Calculated properties

Compound & Symmetry & System & observed & Functional & Remark & Result \\
\hline
PbGeS3 & P21/c & - & - & r2SCAN+rVV10 & - & energy of formation -0.55 eV/atom \\
ThCuP2 & P4/nmm & (112) surface & - & r2SCAN meta-GGA & - & adsorption energy of whole NH3 in r2SCAN -1.15 eV \\
CsPd2PbSn & I4mm, tetragonal & - & - & DFT (PBE) & - & calculated band gap 0.00 eV \\
sodium pentafluoroantimonate(III) (Na2SbF5) & P1, triclinic & - & - & r2SCAN meta-GGA & - & volume 15.1 Å³/atom \\
CaTiCl6 & P312, trigonal & - & - & rev-vdW-DF2 & - & energy of formation -2.04 eV/atom \\
NdMg2Rh & Cmcm & - & - & r2SCAN meta-GGA & - & energy of formation -0.46 eV/atom \\
GaP with 25% GaAs, doped with 10^17.25 cm⁻³ Be, grown at 600 °C with anion share 0.5 and 10^−1 bar of hydrogen, annealed at 475 °C & - & - & - & VASP (PBEsol with hybrid band edges) & - & log10 of the holes per cm³ 17.22; acceptor level 0.0345 eV; log10 of the compensating charge per cm³ 12.75; supersaturation -0.491 eV \\
Cl–Si(O)(O)–S–Si–Cl dimers at +0.5% strain & - & - & - & DFT (PBE) & - & strain and crowding energy 1.76 eV per dimer; ionisation energy 5.72 eV \\
LiAc2Rh3 & R-3m, rhombohedral & (21-31) facet & - & r2SCAN meta-GGA & - & surface energy 0.96 J/m2 \\
lithium hexafluoroarsenate (LiAsF6) & R-3, rhombohedral & - & - & r2SCAN+rVV10 & - & volume 11.0 Å³/atom \\
ruthenium monohydride (RuH) & Fm-3m, cubic & (111) facet & - & r2SCAN+rVV10 & - & surface energy 2.16 J/m2 \\
Ir4ZnB3 & Amm2, orthorhombic & - & - & r2SCAN meta-GGA & - & energy of formation -0.30 eV/atom \\
YGeCl5 & C2/m, monoclinic & (10-1) facet & - & r2SCAN+D4 & - & surface energy 0.14 J/m2 \\
YWN3 & R3c & (11-26) surface & - & r2SCAN meta-GGA & - & surface energy 1.68 J/m2 \\
rhombohedral perovskite cesium germanium chloride & - & start: r²SCAN & - & G0W0@r2SCAN & - & least direct gap by G0W0 from r2SCAN 3.38 eV; excess of the least direct gap over the band gap by G0W0 from r2SCAN 0.00 eV \\
GaP doped to 10^17 cm⁻³ with zinc, grown at 500 °C in 10^−1 bar of hydrogen with the anion chemical potential a fraction 0.5 of the way from the anion-poor to the anion-rich limit, and subsequently annealed at 475 °C & - & - & - & our DFT code (r2SCAN) & - & log10 of the holes per cm³ 16.98; supersaturation -0.694 eV \\
AgCuI2 & P4/nmm, tetragonal & - & - & r2SCAN+D4 & - & energy of formation -0.21 eV/atom \\
CaMg2Bi2 & P-3m1 & - & volume 29.57 Å³/atom (173 K, diffraction) & r2SCAN+rVV10 & - & volume 29.7 Å³/atom \\
LuYO2Cl2 & P4mm & - & - & r2SCAN+rVV10 & - & net moment 0.00 μB/atom \\
AuCu3-type YIn3 & Pm-3m, cubic & - & - & DFT (PBE) & - & energy of formation -0.43 eV/atom \\
LiBa3Tb8Pd4O20 & P1, triclinic & - & - & r2SCAN meta-GGA & - & volume 13.9 Å³/atom \\
CsRhP & P4/nmm, tetragonal & - & - & vdW-DF3-opt2 & - & density 4.86 g/cm³; energy above competing phases -8 meV/atom; states at Fermi level 0.59 per eV per atom \\
scheelite-type RbTcO4 & I41/a & - & - & r2SCAN meta-GGA & - & net moment 0.00 μB/atom \\
Ca3Mg4Si4 & I4/mmm, tetragonal & - & - & r2SCAN meta-GGA & - & density 2.22 g/cm³; energy above competing phases 36 meV/atom; cohesive energy 3.29 eV/atom; states at Fermi level 0.22 per eV per atom \\
cation-first junction between AlSb and underlying AlGa3Sb4 held at −0.6% strain & - & - & - & HSE06 with PBE spin-orbit shift and PBE potential alignment & positive if it keeps its carrier in the second material & valence band offset 0.287 eV; conduction band offset 0.318 eV \\
CuBe2GaSe4 & I-42m & - & - & HSE06+D3 & - & calculated least direct gap 3.04 eV; density 5.19 g/cm³; energy above competing phases 26 meV/atom \\
ThPtAlGe2 & I4mm, tetragonal & (211) facet & - & r2SCAN+rVV10 & - & surface energy 1.26 J/m2 \\
Sc2CO & I4_1/amd, tetragonal & - & - & r2SCAN meta-GGA & - & volume 11.9 Å³/atom \\
singly negative NV centre with back-site carbon in zinc-blende SiC subjected to a lattice strain of (−0.8, −0.8, 0) percent & - & - & - & VASP (PBE) & - & zero-field splitting D 2126 MHz; rhombic splitting E 397 MHz; contact coupling a of ¹³C at C1 45.0 MHz; dipolar coupling b of ¹³C at C1 28.4 MHz \\
LaScPt & I4/mmm, tetragonal & interstitial H atom & - & r2SCAN meta-GGA & - & binding energy of one added H atom 0.82 eV; volume that one added H atom takes up 0.6 Å³; change of the cell's net moment with one H atom added 0.00 μB \\
K2SnO2 & P2_12_12_1, orthorhombic & - & - & HSE06 hybrid DFT & - & calculated band gap 3.18 eV \\
NbOCl2F & P-42_1m, tetragonal & - & - & r2SCAN+rVV10 & - & density 3.02 g/cm³; energy above competing phases 34 meV/atom; cohesive energy 5.01 eV/atom \\